1. tetragonal InHg₂AgSe₄ (No. 121), -3% biaxial strain in the (001) plane: HISS computed E_g (direct) 0.742 eV, strain energy 8.815 meV per atom, mean in-plane stress (negative in compression) -1.667 GPa
2. trigonal Al₂AuPt₃Y₂ (No. 156), on the lattice of Y2Pt3NiAl2: N12-SX computed E_gap 0.0 eV
3. cubic Ag₃PS₄ (No. 215): DFT-HSE06 computed E_gap 1.2 eV; vs measured: Ag3PS4 (Pmn21): optical gap 2.43 eV (at room temperature, by diffuse reflectance)
4. triclinic MgAgLiSiSe₃Te (No. 1): DFT-PBEsol VRH shear modulus G 14.15 GPa, E_VRH 38.12 GPa, Poisson's ratio (Voigt–Reuss–Hill average) 0.347, polycrystalline longitudinal elastic wave velocity v_l 3.712 km s⁻¹, transverse sound velocity v_t of the polycrystalline aggregate 1.795 km s⁻¹
5. monoclinic Al₂ZnGeN₄ (No. 6), on the lattice of ZnAl2SnN4: DFT-HSE06 average nearest-neighbor distance ⟨d_NN⟩ 1.908 Å, Ge-site bond length averaged over the 4 nearest neighbours 1.919 Å
6. orthorhombic Ga₅P₄Sb (No. 44): PET-MAD-S 1.6 (machine-learned potential) VRH shear modulus G 44.75 GPa, E_VRH 110.9 GPa, Poisson's ratio (Voigt–Reuss–Hill average) 0.239, empirically estimated Vickers hardness 6.758 GPa, polycrystalline longitudinal elastic wave velocity v_l 5.360 km s⁻¹, transverse sound velocity v_t of the polycrystalline aggregate 3.138 km s⁻¹
7. tetragonal CuCdOS (No. 129): DFT-HSE06 (remark: doubtful: it relaxed to a cell whose proportions differ from the given one's by over 8%) elastic stiffness constant C33 8.08 GPa, elastic stiffness constant C44 2.28 GPa, Poisson's ratio (Voigt–Reuss–Hill average) 0.291
8. tetragonal AuMoZr₂ (No. 123): DFT-r2SCAN lowest zone-center optical phonon frequency (negative if imaginary) 101.3 cm-1
9. CaRhCoP2 (I-4m2), +1.5% shear strain between [110] and [001]: DFT-PBEsol lowest zone-center optical phonon frequency (negative if imaginary) 139.1 cm-1
10. orthorhombic CdBeSe₂ (No. 31): DFT-PBEsol total (electronic + ionic) dielectric constant 10
11. cubic BeTe (No. 216), +1.5% biaxial strain in the (111) plane, other dimensions held: DFT-HSE06 computed E_gap 2.7 eV; vs measured: unstrained BeTe (F-43m): band gap 2.8 eV (indirect)
12. tetragonal SnCdAu₂Se₄ (No. 121): vdW-DF-cx (remark: without LO-TO splitting) highest optical phonon frequency at Γ 206 cm-1
13. orthorhombic AlCoRu (No. 63), -0.8% biaxial strain in the (001) plane: PET-OMat-S (machine-learned potential) average volume per atom 13 Å3/atom
14. orthorhombic CdMgSSe (No. 25): DFT-PBEsol computed E_g (direct) 1.579 eV
15. orthorhombic CuAg₇ (No. 69): DFT-r2SCAN average volume per atom 17 Å3/atom
16. cubic AuCaBaP (No. 216): WC computed E_g (direct) 0.802 eV
17. rhombohedral ZnCd₃Se₄ (No. 160): HSEsol computed E_gap 1.5 eV
18. stannite-type CdCu₂SiTe₄, -1% uniaxial strain along [100]: PET-MAD-S 1.6 (machine-learned potential) lowest zone-center optical phonon frequency (negative if imaginary) 46.61 cm-1
19. BaSrAg2Ga6 (Amm2): DFT-r2SCAN crystallographic density D_x 6.440 g cm⁻³, average nearest-neighbor distance ⟨d_NN⟩ 2.786 Å, a-axis lattice constant 6.293 Å, lattice constant b 6.230 Å, unit-cell parameter c 11.30 Å, average bond length from Ba to its 16 closest atoms 3.515 Å
20. CaMgVI6 (P312), +2% biaxial strain in the (0001) plane: HSE06+D3 max. atomic spin moment m_s 2.683 μ_B, strain energy 4.687 meV per atom, mean in-plane stress (negative in compression) 0.925 GPa
21. NaLi3Cu4S4 (C2/m): HSE12s (remark: doubtful: this method may have relaxed the cell to another structure than the given one) average volume per atom 15 Å3/atom
22. trigonal Zn₅CdS₄Se₂ (No. 156): PBEsol+D3(BJ) enthalpy of formation -0.7 eV per atom
23. tetragonal CdSb₂ (No. 98), -1.5% biaxial strain in the (110) plane: DFT-r2SCAN computed E_g (direct) 0.497 eV
24. monoclinic Cu2SiS3 (Cc), +3% biaxial strain in the (001) plane, other dimensions held: DFT-PBEsol (remark: doubtful) total (electronic + ionic) dielectric constant 12